{"compound": "Al2AsPO8", "space_group": "P222", "method": "optB88-vdW", "computed lowest direct band-gap energy E_dir [eV]": 3.607}
{"compound": "2H-tungsten diselenide", "system": "biaxially strained by +2% in the (0001) plane, cell otherwise fixed", "method": "r2SCAN0", "computed lowest direct band-gap energy E_dir [eV]": 2.679, "observed": "unstrained WSe2 (2H, P63/mmc): smallest direct gap = 1.71 eV (77 K, A exciton transition energy, exciton binding not added)"}
{"compound": "RbNbO3", "space_group": "P4mm", "method": "GW (G0W0@LDA)", "computed lowest direct band-gap energy E_dir [eV]": 4.325}
{"compound": "InGaO₃", "space_group": "P6₃/mmc, No. 194", "method": "HSE06+D3(BJ)", "computed lowest direct band-gap energy E_dir [eV]": 3.127, "observed": "InGaO3 (β-Ga2O3 type, C2/m): band gap = 3.3 eV (approximate)"}
{"compound": "AlB3N4", "space_group": "P-6m2", "method": "rVV10", "computed lowest direct band-gap energy E_dir [eV]": 2.446}
{"compound": "LaYAl₂O₆", "space_group": "I4̄2m, No. 121", "system": "under uniaxial strain of +2.4% in the [110] direction", "method": "DFT (PBEsol)", "computed lowest direct band-gap energy E_dir [eV]": 3.675}
{"compound": "Sr₂CaO₃", "space_group": "P3̄m1, No. 164", "system": "-2.4% isotropic strain within the (0001) plane", "method": "GW (G0W0@PBE)", "computed lowest direct band-gap energy E_dir [eV]": 5.367}
{"compound": "Hf₃GeO₈", "space_group": "Cmmm, No. 65", "system": "at 9 gigapascals", "method": "DFT (PBEsol)", "computed lowest direct band-gap energy E_dir [eV]": 1.468}
{"compound": "ordered ZnS₀.₈Se₀.₂", "space_group": "I4̄m2, No. 119", "method": "LAK", "remark": "doubtful: the cell isn't fully relaxed", "computed lowest direct band-gap energy E_dir [eV]": 2.704}
{"compound": "ordered Mg₀.₂₅Zn₀.₇₅O", "space_group": "P4̄3m, No. 215", "system": "under uniaxial strain of +1.5% in the [001] direction", "method": "hybrid DFT (HSE06)", "computed lowest direct band-gap energy E_dir [eV]": 2.903, "observed": "Mg0.25Zn0.75O (alloy, wurtzite, P63mc): band gap = 3.8 eV (film, 300 K, optical absorption)"}
{"compound": "α-tin(II) sulfide", "space_group": "Pnma, No. 62", "system": "under uniaxial strain of +1% in the [001] direction", "method": "hybrid DFT (HSE06)", "computed lowest direct band-gap energy E_dir [eV]": 1.429, "observed": "unstrained SnS (Pnma): smallest direct gap = 1.23 eV (20 K, photoreflectance)"}
{"compound": "Mg₆SeTe₅", "space_group": "Cmmm, No. 65", "method": "HSE06@PBE", "computed lowest direct band-gap energy E_dir [eV]": 1.257}
{"compound": "anatase-type ZrO2", "space_group": "I41/amd", "system": "-0.5% uniaxial strain along [001]", "method": "DFT (PBE)", "computed lowest direct band-gap energy E_dir [eV]": 4.001, "observed": "unstrained ZrO2 (monoclinic, P21/c): smallest direct gap = 5.3 eV (electron energy loss spectroscopy)"}
{"compound": "cubic strontium magnesium tungstate", "system": "+1.2% isotropic strain within the (001) plane", "method": "HSE06@PBE", "computed lowest direct band-gap energy E_dir [eV]": 4.658, "observed": "unstrained Sr2MgWO6 (I4/m): optical gap = 3.6 eV (onset of absorption, approximate)"}
{"compound": "YAl₃Ga₂N₆", "space_group": "P3m1, No. 156", "method": "DFT (r2SCAN)", "computed lowest direct band-gap energy E_dir [eV]": 1.485}
{"compound": "ordered Mg₀.₅Hg₀.₅Cl₂", "space_group": "P4̄m2, No. 115", "method": "PBE+D3", "computed lowest direct band-gap energy E_dir [eV]": 2.466}
{"compound": "InB₂N₃", "space_group": "P3m1, No. 156", "system": "-3.6% axial strain along [0001] at fixed cross-section", "method": "HSEsol", "computed lowest direct band-gap energy E_dir [eV]": 1.383}
{"compound": "ordered Ga₀.₅Al₀.₅N", "space_group": "P4/mmm, No. 123", "system": "-0.8% isotropic strain within the (001) plane", "method": "PBE0@PBE", "computed lowest direct band-gap energy E_dir [eV]": 4.262}
{"compound": "NaMgP", "space_group": "P63mc", "system": "+2.25% biaxial strain in the (0001) plane", "method": "HSE06@PBE", "computed lowest direct band-gap energy E_dir [eV]": 1.685}
{"compound": "SrTi₂SnO₆", "space_group": "Fm3̄m, No. 225", "method": "DFT (PBE)", "computed lowest direct band-gap energy E_dir [eV]": 1.568}
{"compound": "Ba₂HfZrO₆", "space_group": "P4/mmm, No. 123", "system": "in the unit cell of Sr₂HfZrO₆", "method": "HSE06@PBE", "computed lowest direct band-gap energy E_dir [eV]": 5.419}
{"compound": "MgHf₂O₅", "space_group": "Cmcm, No. 63", "method": "DFT (PBEsol)", "computed lowest direct band-gap energy E_dir [eV]": 4.841}
{"compound": "Na2ZnO2", "space_group": "Ibam", "method": "HSE06@PBE", "computed lowest direct band-gap energy E_dir [eV]": 3.021}
{"compound": "ordered In₀.₅Sc₀.₅N", "space_group": "P3m1, No. 156", "system": "in the unit cell of InGaN₂", "method": "DFT (PBE)", "computed lowest direct band-gap energy E_dir [eV]": 0.893}
{"compound": "ordered W₀.₅Mo₀.₅O₂", "space_group": "Cm, No. 8", "system": "at 4 gigapascals", "method": "r2SCAN+rVV10", "computed lowest direct band-gap energy E_dir [eV]": 1.472}
{"compound": "MgSiO3", "space_group": "R3c", "system": "-0.8% uniaxial strain along [1-100]", "method": "HSE06@PBE", "computed lowest direct band-gap energy E_dir [eV]": 7.576, "observed": "unstrained MgSiO3 (enstatite, Pbca): band gap = 8.8 eV (300 K, normal-incidence specular reflectance)"}
{"compound": "Zn₄SSe₂Te", "space_group": "Pm, No. 6", "method": "HSE06@PBE", "computed lowest direct band-gap energy E_dir [eV]": 1.503}
{"compound": "CdZn₃SSe₃", "space_group": "R3m, No. 160", "system": "under uniaxial strain of +1% in the [11̄00] direction", "method": "PBE0@PBE", "computed lowest direct band-gap energy E_dir [eV]": 2.778}
{"compound": "Al₂Ga₂P₂AsSb", "space_group": "Cm, No. 8", "system": "-1% isotropic strain within the (100) plane", "method": "HSE06@PBE", "computed lowest direct band-gap energy E_dir [eV]": 1.309}
{"compound": "W2Se3Te", "space_group": "P3m1", "system": "+1% biaxial strain in the (0001) plane", "method": "DFT (r2SCAN)", "computed lowest direct band-gap energy E_dir [eV]": 1.055}
{"compound": "lead titanium oxide", "space_group": "Amm2, No. 38", "method": "hybrid DFT (HSE06)", "computed lowest direct band-gap energy E_dir [eV]": 3.732}
{"compound": "ordered GeS₁.₅Se₀.₅", "system": "2D form", "method": "hybrid DFT (HSE06)", "remark": "doubtful: the step to a band edge, which was taken from another method's bands, may not hold here", "computed lowest direct band-gap energy E_dir [eV]": 1.056}